Ba$_{4}$CaBi$_{2}$O$_{2}$ [#123] by HSE06 => formation energy -1.81 eV/atom
ordered In$_{0.2}$Al$_{0.8}$P$_{0.8}$As$_{0.2}$ [#160] by PBEsol => bulk modulus 79 GPa
WCuNi$_{2}$ [#119] by LDA => density of states within about 0.2 eV of the Fermi level 0.926 states/eV per atom, mean Fermi velocity 2.227 10⁵ m/s
CoPtNiAl3 [P4mm] by HSE06 => computed band gap 0.00 eV
tetra-auricupride (AuCu) by LDA (remark: without LO-TO splitting) => highest zone-center phonon 213 cm-1
Mg$_{4}$ZnCdSe$_{6}$ [#12] by PBEsol (remark: without LO-TO splitting) => highest zone-center phonon 316 cm-1
NiPtF$_{6}$ [#148], -1.5% biaxial strain in the (10-10) plane by HSE06 => volume 12.3 Å³/atom [experimental value: unstrained NiPtF6 (R-3): volume 12.00 Å³/atom (diffraction)]
Ga$_{3}$PAsSb [#44] by PBEsol => bulk modulus 66 GPa